First-principles data

When a Bi-on-Al substitution (next to 3 C) in Al6C3N2 in R-3m (1 in 18) is calculated with LDA (remark: doubtful), the computed widest band gap in the vicinity of the Fermi level is 0.745 eV. We ran HISS on a Ga_{Pd} center (site 2 of 2) in Ba2CaPd3O6 in Fmmm (on 1 of 6 sublattice sites) and found that its computed widest band gap in the vicinity of the Fermi level is 2.554 eV, its computed energy gap between occupied and unoccupied states is 2.554 eV, its M_tot per cell is 1 μ_B and its maximum atom-resolved spin moment is 0.749 μ_B. When a neutral S vacancy (site 3 of 5) in MgZn5S5Se in Pm (24-atom cell) is calculated with HISS, the computed widest band gap in the vicinity of the Fermi level is 2.473 eV and the computed energy gap between occupied and unoccupied states is 2.473 eV. When Cu substituting for Ca in CaF2 in Fm-3m (1 in 8) is calculated with GW (G₀W₀@r²SCAN), the computed widest band gap in the vicinity of the Fermi level is 6.126 eV and the computed energy gap between occupied and unoccupied states is 6.126 eV. Measurements on undoped CaF2 (Fm-3m) find a band gap of 12.0 eV. We ran HSE06 on a Rh_{Ti} center in titania-II (on 1 of 8 sublattice sites) and found that its computed widest band gap in the vicinity of the Fermi level is 1.670 eV, its computed energy gap between occupied and unoccupied states is 1.670 eV, its M_tot per cell is 1 μ_B and its maximum atom-resolved spin moment is 0.603 μ_B. In experiments on TiO2 (Pbcn), the band gap is 3.18 eV (powder, nanostructure, valence-loss EELS and UV-VIS diffuse reflectance). When a W_{Hg} center in Cu2HgSiSe4 in Pmn21 (on 1 of 4 sublattice sites) is calculated with HSE06, the computed widest band gap in the vicinity of the Fermi level is 0.208 eV, the computed energy gap between occupied and unoccupied states is 0.208 eV, the M_tot per cell is 2 μ_B and the maximum atom-resolved spin moment is 1.116 μ_B. When a V_{Ge} (q = 0) center in La2GeMoO8 in I-4 (supercell of 48 atoms) is calculated with HSE06, the computed widest band gap in the vicinity of the Fermi level is 2.415 eV, the computed energy gap between occupied and unoccupied states is 2.415 eV, the M_tot per cell is 4 μ_B and the maximum atom-resolved spin moment is 0.819 μ_B. When a Li_{Hg} center in stannite Cu2HgSnS4 (on 1 of 4 sublattice sites) is calculated with HSE06, the computed widest band gap in the vicinity of the Fermi level is 0.981 eV and the computed energy gap between occupied and unoccupied states is 0.000 eV. Experiment gives undoped Cu2HgSnS4 (I-42m) a band gap of 0.83 eV (powder, UV/Vis/NIR diffuse reflectance). When a neutral Ga vacancy in a sheet of GaSF (48-atom cell) is calculated with r2SCAN (remark: doubtful), the computed widest band gap in the vicinity of the Fermi level is 1.957 eV. We ran LDA on wurtzite silicon carbide and found that its computed widest band gap in the vicinity of the Fermi level is 2.161 eV and its computed energy gap between occupied and unoccupied states is 2.161 eV. Measurements on it find a band gap of 3.2 eV (2H). When a S_{O} center in ReOCl4 in I4 (on 1 of 5 sublattice sites) is calculated with GW (G₀W₀@r²SCAN), the computed widest band gap in the vicinity of the Fermi level is 2.121 eV and the computed energy gap between occupied and unoccupied states is 2.121 eV. When a V_{Br} (q = 0) center in BaH2O7Br2 in C2/c (supercell of 24 atoms) is calculated with PBEsol (remark: doubtful), the computed widest band gap in the vicinity of the Fermi level is 1.559 eV. We ran GW (G₀W₀@r²SCAN) on brownmillerite dicalcium aluminate and found that its computed widest band gap in the vicinity of the Fermi level is 5.736 eV and its computed energy gap between occupied and unoccupied states is 5.736 eV. We ran RS-DDH on an As_{Se} center in Hf2PtS5Se in P3m1 (on 1 of 4 sublattice sites) and found that its computed widest band gap in the vicinity of the Fermi level is 0.238 eV and its computed energy gap between occupied and unoccupied states is 0.000 eV. We ran HSE06 on a Fe_{Rh} center in K4RhO5 in I4 (on 1 of 4 sublattice sites) and found that its computed widest band gap in the vicinity of the Fermi level is 1.518 eV, its computed energy gap between occupied and unoccupied states is 1.518 eV and its maximum atom-resolved spin moment is 2.449 μ_B. We ran HSE06 on Cs2Rb2OBr2 in I4/mmm and found that its computed widest band gap in the vicinity of the Fermi level is 2.087 eV and its computed energy gap between occupied and unoccupied states is 2.087 eV. We ran AK13 on a Ta_{Ag} center (site 2 of 2) in silver thioarsenate (Ag3AsS4) in Pmn21 (on 1 of 12 sublattice sites) and found that its computed widest band gap in the vicinity of the Fermi level is 0.875 eV and its computed energy gap between occupied and unoccupied states is 0.366 eV. When LiAlSi2O6 in C222 is calculated with HSE06, the computed widest band gap in the vicinity of the Fermi level is 6.850 eV and the computed energy gap between occupied and unoccupied states is 6.850 eV. We ran HSE06 on Sb substituting for As (site 1 of 6) in InGaAl4As6 in P3m1 (1 in 24) and found that its computed widest band gap in the vicinity of the Fermi level is 1.348 eV and its computed energy gap between occupied and unoccupied states is 1.348 eV. When B substituting for Si in MgZnSiO4 in C2/m (1 in 4) is calculated with HSE06, the computed widest band gap in the vicinity of the Fermi level is 4.074 eV, the computed energy gap between occupied and unoccupied states is 1.111 eV, the M_tot per cell is 1 μ_B and the maximum atom-resolved spin moment is 0.375 μ_B. We ran HSE06 on Mg7CdGe4O16 in C2221 (intermediate pair configuration) and found that its computed widest band gap in the vicinity of the Fermi level is 4.486 eV, its computed energy gap between occupied and unoccupied states is 4.486 eV and its pair association energy (negative favors association) is -0.176 eV. When a B_{O} center in magnesium peroxide (MgO2) in Pa-3 (dopant: B, 6.25%) is calculated with mTASK, the computed widest band gap in the vicinity of the Fermi level is 3.041 eV and the computed energy gap between occupied and unoccupied states is 0.000 eV. When MgO2 (Pa-3) is measured, the optical gap is 4.41 eV (nanostructure, UV-Vis absorption). We ran evGW@r²SCAN on a Re_{Al} center (4-fold site) in θ-aluminum oxide in C2/m (dopant: Re, 12.5%) and found that its computed widest band gap in the vicinity of the Fermi level is 3.907 eV and its computed energy gap between occupied and unoccupied states is 3.907 eV. In the lab, undoped Al2O3 (θ, C2/m) shows a band gap of 7.4 eV. When SiGe in R3 is calculated with LDA, the computed widest band gap in the vicinity of the Fermi level is 0.399 eV and the computed energy gap between occupied and unoccupied states is 0.399 eV. In experiments on Si0.5Ge0.5 (alloy, amorphous), the optical gap is 1.45 eV (film, hydrogenated a-Si,Ge:H, about 50 at.% Ge, glow discharge, Tauc plot). We ran HSE06 on a V_{Se} (q = 0) center (site 4 of 4) in zinc(II) selenide (ZnSe) in R3m (supercell of 32 atoms) and found that its computed widest band gap in the vicinity of the Fermi level is 2.289 eV and its computed energy gap between occupied and unoccupied states is 2.289 eV. In the lab, undoped ZnSe (cubic, F-43m) shows a band gap of 2.67 eV (300 K). We ran r²SCAN+D3(BJ)-ATM on HfTiSi2O8 in Pm and found that its computed widest band gap in the vicinity of the Fermi level is 2.240 eV and its computed energy gap between occupied and unoccupied states is 2.240 eV. We ran HSE06 on a V_{O} (q = 0) center in Fr4IrO4 in C2/m (supercell of 36 atoms) (remark: not the ground state; doubtful) and found that its computed widest band gap in the vicinity of the Fermi level is 1.024 eV. We ran LDA on Be2STe in I-42d and found that its computed widest band gap in the vicinity of the Fermi level is 2.113 eV and its computed energy gap between occupied and unoccupied states is 2.113 eV. When CsInBr3 in P-1 is calculated with B1WC, the computed widest band gap in the vicinity of the Fermi level is 3.741 eV and the computed energy gap between occupied and unoccupied states is 3.741 eV. We ran HSE06 on Sb substituting for Zn (site 1 of 3) in CdHgZn6Se8 in P-42m (8.33% Sb) and found that its computed widest band gap in the vicinity of the Fermi level is 1.140 eV and its computed energy gap between occupied and unoccupied states is 0.000 eV. We ran HISS on a Sb_{V} center in orthorhombic vanadium(V) oxide in Pmmn (on 1 of 8 sublattice sites) and found that its computed widest band gap in the vicinity of the Fermi level is 3.841 eV and its computed energy gap between occupied and unoccupied states is 3.841 eV. Measurements on undoped V2O5 (orthorhombic layered (Pmmn)) find an optical gap of 2.3 eV (single crystal, 300 K, transmission EELS). When a V_{Al} (q = 0) center in AlBNP in Pmc21 (supercell of 64 atoms) is calculated with HSE06 (remark: doubtful: the moment doesn't fit the electron count, so bands are partly filled on this k-mesh), the computed widest band gap in the vicinity of the Fermi level is 0.923 eV, the computed energy gap between occupied and unoccupied states is 0.000 eV, the M_tot per cell is 1.5 μ_B and the maximum atom-resolved spin moment is 0.296 μ_B.